GaP; WC; volume per atom: 20.6 A^3/atom [observed: volume 20.24 Å³/atom (diffraction)]
Pt2SiGe (Pmc21); DFT-PBEsol; volume per atom: 15.6 A^3/atom